Simulation summary

formula & symmetry & lab value & method & atomic volume [Å³ per atom] \\
\hline
yttrium silver nitride Y₆Ag₂N & P2₁/c & - & DFT-r2SCAN & 25.0 \\
LaY5Sb6 & C2/m & - & r2SCAN+rVV10 & 30.4 \\
FeCoGaAl & Pmmm & - & DFT-r2SCAN & 12.0 \\
TiIrZnGa & F-43m & - & DFT-r2SCAN & 14.3 \\
calcium titanium selenide CaTiSe₃ & P6₃/mmc & - & r2SCAN+rVV10 & 23.7 \\
F₆KSbTl₂ & P2₁/c & - & DFT-r2SCAN & 19.9 \\
C4H12B10O4 & P-1 & volume 9.67 Å³/atom (153 K, diffraction) & r2SCAN+rVV10 & 9.2 \\
CeCm₄N₅ & R3̄m & - & DFT-r2SCAN & 16.0 \\
C₁₀H₄Ba₂O₉ & C2/c & - & r2SCAN+rVV10 & 11.1 \\
yttrium zinc fluoride YZnF₅ & C2/c & - & DFT-r2SCAN & 14.5 \\
TaV3C2 & Imma & - & DFT-r2SCAN & 11.8 \\
Rh-In-Bi compound RhInBi & F4̄3m & - & DFT-r2SCAN & 22.8 \\
Y-Ni-Pt compound Y₂Ni₅Pt₅ & Pmmm & - & DFT-r2SCAN & 15.8 \\
GeNTi₆ & R3̄m & - & DFT-r2SCAN & 15.2 \\
cesium zinc telluride Cs₂Zn₃Te₄ & Ibam & - & r2SCAN+rVV10 & 34.0 \\
As₂La₄S₉ & Pbcn & - & r2SCAN+rVV10 & 25.1 \\
Ba-Sr-Au compound BaSr₅Au₆ & Cmmm & - & DFT-r2SCAN & 28.3 \\
ytterbium manganese antimonide YbMnSb₂ & P4/nmm & - & DFT-r2SCAN & 24.8 \\
BaGaIrO6 & P312 & - & DFT-r2SCAN & 14.8 \\
Hf-Au-Zn compound HfAu₄Zn₂ & R3̄m & - & DFT-r2SCAN & 17.7 \\
Ba-Sr-Ca-Pt compound Ba₂SrCaPt & P4/mmm & - & DFT-r2SCAN & 47.4 \\
CaZnMn3Si5O15 & P-1 & - & r2SCAN+U & 11.7 \\
Ti-Co-Pt compound Ti₃CoPt & P2₁/m & - & DFT-r2SCAN & 15.0 \\
TaNb2Pt3 & Pmma & - & DFT-r2SCAN & 16.2 \\